Simulation summary

Pd10SeS7 [P1] was studied in DFT-r2SCAN, where its mass per unit volume equals 7.387 g/cm3, its ⟨d_NN⟩ equals 2.348 angstrom, its cell length a equals 4.475 angstrom, its lattice parameter b equals 6.493 angstrom, its c lattice constant equals 10.83 angstrom and its average distance from the Pd site to its 6 nearest neighbors equals 2.516 angstrom.
Within rMS-RPBEl, Fe3AlGe2 [P6/mmm] (spins alternating (0001) planes) (remark: doubtful: it includes the strain energy of another functional's geometry) is found to have an energy relative to the ferromagnetically initialized state of -13.50 meV per Fe atom.
Within DFT-r2SCAN, VPt3 [P63/mmc] (ferromagnetic) is found to have a magnetic moment of 0.3 μ_B/atom. When VPt3 (Cu3Au type, Pm-3m) is measured, the saturation moment per atom is 0.0253 μB (atomically ordered).
MgCdO2 [P4/nmm] was studied in SOGGA, where its atomic volume equals 11 Å³ per atom.
YbNiIn2 [Cmcm] was studied in rMS-RPBEl (remark: doubtful: it includes the strain energy of another functional's geometry), where its formation energy from the elements equals -0.5 eV per atom.
Within r²SCAN+D3(BJ)-ATM, C3H9ClSi [P21/m] (under 2 GPa pressure) is found to have an atomic volume of 9 Å³ per atom. In the lab, C3H9ClSi (P21/m) at ambient pressure shows a volume of 11.72 Å³/atom (157 K, diffraction).
Within DFT-r2SCAN, Zr2V4TaMoGe4 [I4mm] is found to have an atomic volume of 16 Å³ per atom.
TiTaGe [P4/nmm] was studied in DFT-PBEsol (remark: without LO-TO splitting), where its highest phonon wavenumber at q = 0 (without LO–TO splitting) equals 273 cm⁻¹.
RhPt5 [Cmmm] was studied in PET-OMat-S (machine-learned potential), where its shear modulus (VRH average) equals 55.65 GPa, its VRH Young's modulus equals 154.7 GPa, its Poisson's ratio (Hill) equals 0.390, its speed of sound (longitudinal, polycrystalline) equals 3.983 km s⁻¹, its transverse elastic wave velocity in the polycrystal equals 1.692 km s⁻¹ and its θ_D from elastic constants equals 229.1 K.
Within DFT-HSE06, CsNpAgS3 [Cmcm] ((001)-plane biaxial strain: +3.6%) is found to have a magnetic moment of 0.5 μ_B/atom.
YScAu2Si2 [P3m1] was studied in rSCAN, where its electronic density of states near the Fermi level (within about 0.2 eV) equals 0.447 states/eV per atom.
GST-124 (GeSb2Te4) [I-4m2] was studied in vdW-DF3-opt1, where its atomic volume equals 31 Å³ per atom.